Computed values

| Crystal | Space group | Case | measured | Method | Remark | Result |
|---|---|---|---|---|---|---|
| rubidium potassium cobalt fluoride RbKCoF₅ | C2/m | - | - | r2SCAN | - | max. atomic spin moment m_s 3.200 μ_B |
| MoSeTe | - | sheet | - | r2SCAN | doubtful | electron affinity (EA) 4.21 eV |
| niobium molybdenum sulfide NbMo₃S₈ | Pm | - | - | PBE+D3(BJ) | - | near-Fermi-level density of states (DOS, window half-width ≈ 0.4 eV) 0.398 states/eV per atom |
| GaCuPCl | R3m | uniaxial [0001] strain of +3% | - | PBE | - | mean strain normal to the load axis -0.501 % |
| TiO2 | Fm-3m | on the lattice of ZrO2 | unstrained TiO2 (anatase, I41/amd): hole mass 0.8 m_e | AM05 | - | harmonic mean of the directional hole effective masses 0.575 m₀ |
| rhombohedral WS₂ | - | (0001) biaxial strain, ε = -1.5% | WS2 (P63/mmc): highest zone-centre phonon 438 cm⁻¹ (at 300 K, by infrared reflectance, on a pressed pellet) | PBE+D3(BJ) | without LO-TO splitting | ω_max(Γ) 438 1/cm |
| Zn2GeSiN4 | P21 | +1.5% biaxial strain in the (100) plane | - | PBE | - | average volume per atom 11.4 A^3/atom |
| zincblende CdSe | F4̄3m | - | band gap 1.7 eV (zincblende, 300 K) | HSE06@PBE | - | theoretical smallest direct gap 1.329 eV |